Computed values

When NiO (Fm-3m) is measured, the volume is 9.08 Å³/atom (diffraction). When rock salt NiO is calculated with DFT-PBE (remark: not the ground state; doubtful), the mean atomic volume is 9.4 Å^3/atom.